DFT results

At the SCAN level, IrSbTe in P21/c, monoclinic (remark: doubtful: it includes the strain energy of another functional's geometry) shows a heat of formation of -0.50 eV atom⁻¹.
At the GGA-PBEsol level, Sr3Mo2Se7 in I4/mmm, tetragonal shows a mean atomic volume of 25.5 Å^3/atom.
At the rVV10 level, Mn3Sn in P63/mmc, hexagonal shows a mean density of states in a window of roughly ±0.2 eV centred on E_F of 0.881 states/eV per atom, a spin polarisation near the Fermi level of 5.37 %, a highest spin magnetic moment among all atomic sites of 1.699 μB, a magnetocrystalline anisotropy per atom (positive favours an easy axis over an easy plane) of -0.052 meV/atom, a magnetocrystalline anisotropy constant K (K > 0 for an easy axis) of -0.594 MJ/m³ and a μ_orb of the most magnetic element of 0.023 μB. As measured, Mn3Sn (P63/mmc) has an ordered moment of 3 μB (for Mn, by neutron diffraction).
At the r²SCAN level, RaSr2PdO5 in Immm shows a lattice parameter a of 3.989 Å, a length of lattice vector b of 6.031 Å, a c of 11.72 Å, a density ρ of 6.921 g/cm^3, a mean nearest-neighbor separation of 2.238 Å and a minimum first-shell distance around Ra of 2.980 Å.
According to r²SCAN, MgZn3STe3 in Amm2, orthorhombic has a heat of formation of -0.69 eV atom⁻¹.
According to GGA-PBEsol, Pb3SnSeTe3 in R3m, rhombohedral has a lattice parameter a of 4.467 Å, a c of 43.77 Å, a density ρ of 7.917 g/cm^3 and a mean nearest-neighbor separation of 3.135 Å.
According to GGA-PBEsol, TiRu2Al5 in Pmmm, orthorhombic has a mean atomic volume of 14.2 Å^3/atom.
At the vdW-DF3-opt1 level, LaRhH6 in R-3m shows a m_h* (harmonic average over directions) of 0.396 m₀.
At the LDA level, BeP2 in P21/c, monoclinic ((010) biaxial strain, ε = -0.5%) shows a calculated E_gap of 0.92 eV.
According to GGA-PBEsol, Hf4Pt4TlInSb2 in I-4, tetragonal has a m_h* (harmonic average over directions) of 0.411 m₀ and a median ħω of optical transitions of 3.122 eV.
According to GGA-PBEsol, InAl5PAs5 in P3m1 has a heat of formation of -0.39 eV atom⁻¹.
According to GGA-PBEsol, Ga3PAs2 in C2/m, monoclinic (ordered C2/m structure with 50% unlike-atom pairs) has a mean atomic volume of 17.9 Å^3/atom.
According to PET-OMAD-S (machine-learned potential), NbMo2Ge2Si4 in Fmm2, orthorhombic has a heat of formation of -0.46 eV atom⁻¹.
At the HSE level, InGaO3 II shows a lattice parameter a of 3.321 Å, a c of 12.06 Å, a density ρ of 6.705 g/cm^3, a mean nearest-neighbor separation of 1.990 Å, a minimum first-shell distance around O of 1.917 Å and a longest O–neighbour distance in the first coordination sphere of 2.187 Å. Experiment gives it a = 3.31, c = 12.039 Å (database record of J. Inorg. Nucl. Chem. 30).
At the r²SCAN level, LiLa2AgO2Se2 in P-4m2, tetragonal shows a mean atomic volume of 19.5 Å^3/atom.
According to HSE, Ni5Si in Pmmn, orthorhombic (spin polarisation off) (remark: doubtful: it includes the strain energy of another functional's geometry) has an energy with respect to the ferromagnetically initialized state of 147.6 meV per Ni atom.